Simulation summary

In3Te2S2 (C2/m); MACE-MPA-0 (machine-learned potential); formation energy -0.38 eV per atom
Fe2ZrGa2 (I4/mmm); LDA; average DOS within approximately ±0.2 eV of the Fermi level 0.664 states/eV per atom; spin polarisation in the vicinity of the Fermi level 9.89 %; maximum site-projected spin moment 2.233 μ_B
InSeI (P3m1); PET-OMat-S+D3(BJ) (machine-learned potential); average volume per atom 30.6 Å³/atom; vs experimental value: InSeI (I41/a): volume = 36.45 Å³/atom (diffraction)
LaCoSb (I4_1md), on the lattice of LaCoAs; r2SCAN+rVV10; average DOS within approximately ±0.2 eV of the Fermi level 0.920 states/eV per atom